Calculated properties

hodgkinsonite (Zn$_{2}$MnSiO$_{4}$(OH)$_{2}$) by r²SCAN+U -> cell volume per atom 11 Å3/atom [observed: volume = 10.60 Å³/atom (diffraction)]
Sr$_{3}$Ga$_{2}$(SeO$_{3}$)$_{6}$ in R$\bar{3}$c by r2SCAN -> cell volume per atom 15 Å3/atom
SrGa$_{4}$Te$_{7}$ in Pmn2$_{1}$ by r²SCAN+rVV10 -> cell volume per atom 33 Å3/atom
CaMg$_{15}$ in P$\bar{6}$m2 by r2SCAN -> cell volume per atom 24 Å3/atom